Simulation summary

Formula, Space group, System, observed, Functional, Remark, Calculated band gap [eV]
sodium telluride, "Fm-3m, No. 225", "(110) facet, thickness t = 10.2 Å", -, PBEsol, -, 2.12
ordered Cd0.5Zn0.5Cl2, "P2/m, No. 10", "2D sheet, 3-layer", -, PBE, -, 3.85
pseudocubic cadmium indium selenide, -, -, "band gap 1.55 eV (α, indirect, photoconductivity)", PBEsol, -, 0.86
wurtzite gallium(III) nitride, "P6_3mc, No. 186", "(10-10) facet, thickness t = 5.5 Å", "bulk GaN (wurtzite, P63mc): band gap 3.4 eV (optical)", r²SCAN+rVV10, -, 2.23
ordered Sc0.5Ga0.5N, "P3m1, No. 156", "(11-20) facet, thickness t = 10.2 Å", -, HSE06, -, 2.90
YbBaPBr, "R3m, No. 160", "(11-20) facet, thickness t = 4.4 Å", -, HSEsol, 4f levels left out, 1.89
Ge2SSe, Pmc21, "sheet, 4 layers", "bulk Ge2SSe (alloy, Pnma): band gap 1.38 eV (polarised absorption and photoreflectance)", vdW-DF, -, 0.87
monoclinic hafnium dioxide, "P2_1/c, No. 14", "(001) facet, thickness t = 7.8 Å", "bulk HfO2 (monoclinic, P21/c): band gap 5.8 eV", HSE03, "doubtful: the cells may differ in a second way, such as a distortion that only some of them made, so their differences needn't come from the stated change", 5.47
ordered WS1.5Se0.5, "P2/m, No. 10", "2D sheet, 2-layer", -, PBE0@PBE, -, 2.49
ordered Sn0.5Ge0.5, "P6_3/mmc, No. 194", -, -, r²SCAN+SOC, -, 0.00
SnGeSSe, R3m, -, -, HSE06@PBE, -, 0.29
Ga2In2S3Te, "Cm, No. 8", "2D sheet, 1L nanosheet", -, LDA, -, 1.00
HInO2, "Pmn2_1, No. 31", "(100) facet, thickness t = 11.7 Å", "HInO2 (Pmn21): optical gap 3.7 eV (at an unstated temperature, by diffuse reflectance, on a powder)", HSE06@PBE, -, 3.01
L10 PtPd, -, -, -, SCAN, -, 0.00
AlGaO3, "R32, No. 155", -, "AlGaO3 (alloy, R-3c): band gap 6.45 eV (film, XPS energy-loss onset)", GW (G0W0 from PBEsol), -, 6.35
ordered InSe0.5S0.5, "P-3m1, No. 164", "2D sheet, 2-layer", -, HSE06, -, 2.00